HSEsol run on ZrSiO4 (P-421m, No. 113) finished: computed band gap = 4.3 eV; vs experiment: ZrSiO4 (I41/amd): band gap = 7.1 eV (estimate from synchrotron-excited luminescence spectra)